Calculated properties

Q: What does PET-OMAD-S (machine-learned potential) give for monoclinic Sc₄Se₃Te₃ (C2) (remark: without LO-TO splitting)?
A: The highest zone-center phonon frequency is 246 cm⁻¹.

Task: estimate the DFT (PBE) result for β-zinc pyrovanadate (at 3 GPa).
Answer: longest distance from O to its first shell of neighbours 1.760 Å and change in volume -5.888 %

Task: estimate the r2SCAN meta-GGA result for orthorhombic HfTiSi₂ (Cmmm).
Answer: formation energy -0.46 eV per atom

Task: estimate the DFT (PBE) result for orthorhombic Ga₂AlSb₃ (Imm2).
Answer: volume 30.1 Å³ per atom

Q: What does revPBE+D3(BJ) give for monoclinic Si₅GeN₈ (Cc) (-1.6% uniaxial strain along [100])?
A: The calculated band gap is 4.51 eV.

Q: What does r2SCAN meta-GGA give for As2O3 (Fdd2)?
A: The hole mass (harmonic mean over directions) is 1.261 m_e.

Q: What does DFT (PBEsol) give for orthorhombic Hf₃SnO₈ (C222)?
A: The formation energy is -3.15 eV per atom.

Task: estimate the PET-OMAD-S (machine-learned potential) result for orthorhombic HfZrSi₄ (Pmma) (+1% biaxial strain in the (010) plane, other dimensions held).
Answer: energy relative to the unstrained cell 2.884 meV/atom and mean in-plane stress, positive in tension 2.822 GPa

Task: estimate the DFT (PBE) result for tetragonal Ba₂HfTaO₆ (P4/mmm) (-3.6% uniaxial strain along [001]).
Answer: energy relative to the unstrained cell 20.26 meV/atom and uniaxial stress, positive in tension -12.93 GPa

Task: estimate the DFT (PBEsol) result for hexagonal dicobalt germanide (P6₃/mmc) (at 16 GPa).
Answer: lattice constant a 3.873 Å, lattice constant c 4.811 Å, density 10.12 g/cm³, mean distance to the nearest neighbour 2.292 Å and mean distance from the Ge site to its 11 nearest neighbours 2.432 Å
When Co2Ge (NiAs type, P63/mmc) at ambient pressure is measured, a = 3.92, c = 5 Å. When Co2Ge (hexagonal, P63/mmc) at ambient pressure is measured, the density is 8.91 g/cm³.

Q: What does PET-MAD-S 1.6 (machine-learned potential) give for CaZnSeTe (R3m)?
A: The volume is 25.2 Å³ per atom.

Q: What does r²SCAN+rVV10 give for trigonal SnSiGe₂ (P3m1) (remark: doubtful: it includes the strain energy of another functional's geometry)?
A: The formation energy is 0.09 eV per atom.

Task: estimate the HSE06 hybrid DFT result for orthorhombic perovskite lanthanum scandate (+4.5% uniaxial strain along [100], other dimensions held).
Answer: calculated band gap 5.71 eV
Measurements on unstrained LaScO3 (Pnma) find a band gap of 6.0 eV (onset of optical conductivity).

Q: What does DFT (PBEsol) give for hexagonal W₆AlSiC₄ (P6̄m2) (+1% uniaxial strain along [1-100])?
A: The lattice constant a is 3.086 Å, the lattice constant c is 17.80 Å, the density is 13.73 g/cm³, the mean distance to the nearest neighbour is 2.219 Å, the shortest distance from W to its first shell of neighbours is 2.091 Å and the longest distance from W to its first shell of neighbours is 2.201 Å.

Q: What does PET-OMat-S (machine-learned potential) give for AgMgGa2Ge2 (P3m1)?
A: The elastic constant C11 is 55.16 GPa, the elastic constant C12 is 85.86 GPa, the elastic constant C13 is 49.53 GPa, the elastic constant C33 is 53.49 GPa and the elastic constant C44 is 12.73 GPa.

Q: What does DFT (PBE) give for B2 CoAl (Pm-3m)?
A: The lattice constant a is 2.851 Å, the density is 6.155 g/cm³, the mean distance to the nearest neighbour is 2.469 Å, the shortest distance from Al to its first shell of neighbours is 2.469 Å and the longest distance from Al to its first shell of neighbours is 2.469 Å.
Experimentally, it has a = 2.862 Å (CsCl type) and a density of 6.04 g/cm³ (given as specific gravity).

Q: What does HSE06@PBE give for willemite-II silicon nitride (at 20 GPa)?
A: The calculated smallest direct gap is 5.914 eV.
In the lab, Si3N4 (Fd-3m) at ambient pressure shows a band gap of 4.85 eV (powder, soft X-ray emission and absorption).

Q: What does DFT (PBEsol) give for MgAl2ZrO6 (I-42m) (at 5 GPa)?
A: The volume is 9.2 Å³ per atom.

Task: estimate the HSE06@PBE result for triclinic CdHgZn₂S₄ (P1) (Cm order with 54% unlike pairs).
Answer: calculated band gap 1.97 eV

Task: estimate the DFT-LDA result for monoclinic In₂AlPAs₂ (Cm) (-0.8% uniaxial strain along [010]).
Answer: mean electron effective mass 0.05 electron masses

Task: estimate the PBE0@PBE result for Cd2SSe (P-4m2) (+1.5% biaxial strain in the (001) plane).
Answer: calculated smallest direct gap 2.297 eV

Q: What does rVV10 give for rhombohedral BiSbSe₃ (R3m)?
A: The calculated band gap is 0.00 eV.

Task: estimate the SevenNet-l3i5 (machine-learned potential) result for rhombohedral Zn₅S₃Se₂ (R3m).
Answer: volume 21.6 Å³ per atom

Q: What does r2SCAN meta-GGA give for AgMnCu2F7 (C2/m)?
A: The largest spin moment on one atom is 4.330 μB.

Task: estimate the WC result for AlB2-type yttrium diboride.
Answer: density of states within about 0.2 eV of the Fermi level 0.329 states/eV per atom and mean Fermi velocity 6.011 10⁵ m/s

Task: estimate the DFT (PBE) result for monoclinic Na₂CuF₄ (P2₁/c) (+1% uniaxial strain along [010]).
Answer: lattice constant a 3.357 Å, lattice constant b 9.521 Å, lattice constant c 5.704 Å, density 3.386 g/cm³, mean distance to the nearest neighbour 2.052 Å and shortest distance from Na to its first shell of neighbours 2.317 Å
Measurements on Na2CuF4 (P21/c) find a = 3.267 Å (single crystal, single-crystal X-ray diffraction, on the paper's own axes).

Q: What does PET-OMat-S (machine-learned potential) give for rhombohedral MnFe₃ (R3̄m)?
A: The lowest optical phonon at the zone centre (negative if imaginary) is 153.5 cm⁻¹.

Q: What does DFT (PBE) give for rhombohedral ZrTiN₂ (R3̄m) (-1.2% uniaxial strain along [11-20])?
A: The mean transverse strain is 0.308 %.

Q: What does r2SCAN meta-GGA give for trigonal Cu₂GaAlO₄ (P3̄m1)?
A: The elastic constant C33 is 556.9 GPa and the elastic constant C44 is 36.85 GPa.

Q: What does r²SCAN+rVV10 give for orthorhombic PtNiGe₂ (Pmn2₁) (-0.5% biaxial strain in the (001) plane)?
A: The calculated band gap is 0.00 eV.

Task: estimate the PET-MAD-S 1.6 (machine-learned potential) result for YPtZn (I4mm).
Answer: volume 19.1 Å³ per atom

Task: estimate the DFT (PBEsol) result for monoclinic Zr₃Ti₂N₅ (C2/m).
Answer: volume 10.9 Å³ per atom